Simulation summary

When rocksalt AlN is calculated with PBEsol, the mean atomic volume is 8.3 Å^3/atom. As measured, AlN (P63mc) has a volume of 10.43 Å³/atom (diffraction).

When Ni2AsBi(11-20) surface (No. 187) (3.8 Å thick layer) is calculated with PBEsol, the DOS within ~0.2 eV of EF is 0.606 states/eV per atom.

We ran PBEsol+D3(BJ) on CsKNaAlH6 (No. 216) and found that its ΔEf is -0.33 eV per atom.

When Ge2MoCrTe6 (No. 146) is calculated with PBE, the magnetic moment is 0.53 μ_B/atom.

We ran PBE on a neutral H interstitial defect (H_{i}) in Cs4IrPtF12 (No. 164) (36 atoms/cell) and found that its maximum change in position of a host atom is 0.668 Å.

When NbV3O8 (No. 65) is calculated with PBEsol, the DOS within ~0.4 eV of EF is 0.442 states/eV per atom, the spin polarization P close to the Fermi level is 80.46 % and the highest spin moment of any atom is 1.031 μ_B.

When Ag2CuSn (No. 31) is calculated with LDA, the DOS within ~0.2 eV of EF is 0.248 states/eV per atom.

We ran PBEsol on Zr3SnO8 (No. 148) and found that its mean atomic volume is 11.5 Å^3/atom.